Computed values

SrPbZrTiO6 (Pmm2, #25) | B3LYP (remark: doubtful: it includes the strain energy of another functional's geometry) | energy of mixing from Pb2ZrTiO6 and Sr2ZrTiO6 in the P4mm structure: 3.302 meV/atom
Co4Al3Fe (Im-3m), Cr substituting for Fe, 1 in 4 | r2SCAN | density of states within about 0.4 eV of the Fermi level: 0.396 states/eV per atom | spin polarisation near the Fermi level: 48.23 % | net spin moment of the cell: 18.04 μB | largest spin moment on one atom: 2.885 μB
InGaSe2 (R3m), sheet, 2 layers | optB88-vdW (remark: doubtful) | electron affinity: 4.83 eV
Zr3CN (R-3, #148), neutral C self-interstitial, supercell size: 30 atoms | r2SCAN | largest shift of a host atom: 0.141 Å
AgInSn (Amm2), (010) surface, 6.9 Å film | PBEsol (remark: doubtful) | density of states within about 0.2 eV of the Fermi level: 0.376 states/eV per atom
SiO2 (110) surface (C2221, #20), 4.3-Å-thick slab | PBEsol | ionization potential: 8.36 eV [lab value: SiO2 (amorphous): ionisation energy = 9.4 eV]
CdHgSTe (11-20) surface (R3m, #160), 8.7-Å-thick slab | PBE (remark: doubtful: it includes the strain energy of another functional's geometry) | surface energy: 0.09 J/m²
Ta2NbGe6, (001) slab, ~14 Å thick ({0001} of the parent hexagonal lattice), outermost Ta replaced by Hf | optB86b-vdW | work function: 4.06 eV
Li2CrF6 (P42/mnm, #136) | PBE+U | largest spin moment on one atom: 1.895 μB
rutile VO2 (100) surface, 11.5-Å-thick slab | PBE | surface energy: 0.44 J/m²
HfZr2N3 (110) surface (I4/mmm, #139), 6.8-Å-thick slab | PBEsol | density of states within about 0.2 eV of the Fermi level: 0.334 states/eV per atom
trigonal Te, neutral vacancy, supercell size: 27 atoms, reference: pure elements | PW91 (remark: doubtful: it includes the strain energy of another functional's geometry) | formation energy: 0.27 eV [lab value: Te (P3121): vacancy formation energy = 0.8 eV (single crystal, approximate, from quenched-in acceptor concentration attributed to vacancies, quenching)]
LaNbO4 (001) surface (I41/a, #88), 5.9-Å-thick slab | PBE0@PBE | ionization potential: 8.40 eV
wolframite-type ScTaO4 (010) surface (P2/c, #13), 17.0-Å-thick slab | B3LYP | computed band gap: 5.95 eV
PtTe (R-3m, #166) | r²SCAN+rVV10 | lattice constant a: 3.966 Å | lattice constant c: 20.32 Å | density: 11.62 g/cm³ | mean distance to the nearest neighbour: 2.602 Å | mean spacing of the layers: 6.773 Å [lab value: a = 3.953, c = 19.794 Å (single crystal, 200 K, single-crystal X-ray diffraction)]
GeSi3 (R3, #146), neutral Ge self-interstitial, supercell of 24 atoms, under silicon-rich conditions | SevenNet-0 (machine-learned potential) | formation energy: 2.31 eV
Pb2Cd2Se3S (I4/mmm, #139) | MACE-MPA-0 (machine-learned potential) | volume: 26.3 Å³ per atom
ZrMoN2 (P-6m2), (11-20) surface, 7.5 Å film | PBE | surface energy: 1.50 J/m²
InGaAlP3 (Imm2), (010) surface, 5.9 Å film | r2SCAN | electron affinity: 4.84 eV
CrFeSb2 (10-10) surface (P-3m1, #164), 13.6-Å-thick slab | PBEsol | work function: 4.59 eV
chalcopyrite CuAlS2 | HSE06 | computed band gap: 3.00 eV [lab value: band gap = 3.5 eV (chalcopyrite, 298 K)]
CoSn2 (I4/mcm, #140) | r2SCAN | density of states within about 0.4 eV of the Fermi level: 0.473 states/eV per atom
BiRuO3 (11-20) surface (R3c, #161), 8.7-Å-thick slab | r2SCAN | density of states within about 0.2 eV of the Fermi level: 0.652 states/eV per atom
SnSi3Ge4 (P-43m, #215) | PBEsol | computed band gap: 0.25 eV